Computed values

orthorhombic CuZnO2 (space group #33) / r²SCAN+U / compression modulus 128 GPa
orthorhombic Co3C (space group #62) / r2SCAN / compression modulus 248 GPa [measured: bulk modulus 237 GPa (synchrotron XRD in a diamond anvil cell)]
rhombohedral CaSn2As2 (space group #166) / r²SCAN+rVV10 / compression modulus 50 GPa
triclinic CaAs2P (space group #2) / r2SCAN / compression modulus 48 GPa
MoReC (space group P63mc) / r2SCAN / compression modulus 355 GPa
CuNi2O3 (space group C2/m) / r²SCAN+U / compression modulus 191 GPa
cubic MgZrCo4 (space group #216) / PBEsol / compression modulus 170 GPa
hexagonal Mo9Mn3C4 (space group #194) / r2SCAN / compression modulus 186 GPa
molybdenite (MoS2) (space group #194) / r²SCAN+rVV10 / compression modulus 58 GPa [measured: bulk modulus 53.4 GPa]
hexagonal Mo3Re2C4 (space group #194) / r2SCAN / compression modulus 382 GPa
orthorhombic BaSrCa2Si2 (space group #31) / r2SCAN / compression modulus 35 GPa
trigonal MgCu2As2 (space group #164) / r²SCAN+rVV10 / compression modulus 84 GPa